crystal, symmetry, system, method, remark, result, measured
wurtzite GaN, -, -, DFT (PBEsol), -, elastic shear modulus 107 GPa; E 271 GPa, "shear modulus = 123 GPa (isotropic average of measured elastic constants), Young's modulus = 294 GPa"
SrRu2O8, R-3, -, DFT (r2SCAN), -, B0 24 GPa, -
Mg2ZnS3, Cmc2_1, -, "G₀W₀@r2SCAN, before the exciton", -, calculated G₀W₀ quasiparticle gap (excitonic effects neglected) 4.93 eV, -
Sn3Te4, R-3m, -, optB86b-vdW, -, atomic volume 32.0 A^3/atom, -
Ba12Ga3O5, Ia-3d, -, HSE06+D3, -, net magnetic moment μ 0.00 μB per atom, -
Mg3ZnTe4, P-43m, (100)-oriented surface, r2SCAN+rVV10, -, surface energy σ 0.62 J/m2, -
Sc3MoN4, P-1, -, DFT (r2SCAN), -, net magnetic moment μ 0.00 μB per atom, -
Ca2V2O7, C2/m, -, DFT (r2SCAN), -, ΔHf -3.02 eV atom⁻¹, Ca2V2O7 (P-1): formation enthalpy = -3088.6 kJ/mol (298 K)
Ru6Al5As, Immm, -, DFT (r2SCAN), -, elastic shear modulus 120 GPa; E 307 GPa, -
TaMo2O6, P4_2/mnm, -, DFT (r2SCAN), -, volumetric mass density 7.49 g/cm3; energy relative to the most stable decomposition products 53 meV per atom; cohesive energy Ec 6.38 eV atom⁻¹, -
KInTe2, I4/mcm, -, "an independent-particle absorption spectrum (r2SCAN+rVV10, shifted to HSE06's gap)", "by direct transitions alone, 0.79 eV above the indirect gap", E(α = 1 μm⁻¹) 2.51 eV, -
Mg2ZnO3, P-3m1, temperature: 300, hybrid DFT (HSE06), -, "κph at room temperature along the most thermally conductive direction, from the BTE at the HSE06 level 13.74 W/(m K); mean phonon thermal conductivity κph at room temperature for isotopically pure material (Boltzmann transport, HSE06) 12.52 W/(m K); relative weight of the four-phonon channel in the scattering of phonons that carry heat, from HSE06-based Boltzmann transport at room temperature 9.1 %; κ-weighted median phonon MFP (HSE06, BTE, 300 K) 12.9 nm; lattice contribution to the a-axis thermal conductivity at room temperature (HSE06 + BTE) 13.74 W/(m K); b-axis lattice thermal conductivity at room temperature (HSE06, phonon BTE) 13.74 W/(m K)", -
NaAgGa2O4, I-4, (101)-oriented surface, DFT (r2SCAN), -, surface energy σ 1.12 J/m2, -
BaSb2O6, P-31m, "temperature: 300, mass of: Sb, mass: 180.9", "Boltzmann equation in r2SCAN, with Sb's mass set to 180.9", -, "Tr(κph)/3 at room temperature from the phonon Boltzmann equation at the r2SCAN level, with one atomic species assigned a different mass 7.64 W/(m K); lattice thermal conductivity along the most conductive direction at room temperature (BTE, r2SCAN, atomic mass of one element changed) 9.46 W/(m K); smallest principal component of the lattice thermal conductivity tensor at room temperature from the Boltzmann transport equation with r²SCAN and a modified mass for one element 4.00 W/(m K); κ_lat anisotropy ratio (max/min) at room temperature from the r2SCAN phonon BTE with mass substitution on a single element 2.36; mean phonon thermal conductivity of the isotopically pure crystal at room temperature from the Boltzmann transport equation in r2SCAN, with the mass of one element altered 7.70 W/(m K); mean relative phonon linewidth at room temperature (BTE, r2SCAN, one element's mass changed) 0.88 %", -
NdCo4B, P6/mmm, -, DFT (r2SCAN), -, elastic shear modulus 72 GPa; E 187 GPa, -
Bi2Te2O5(TeO3)2, P21/c, -, hybrid DFT (HSE06), -, net magnetic moment μ 0.00 μB per atom, -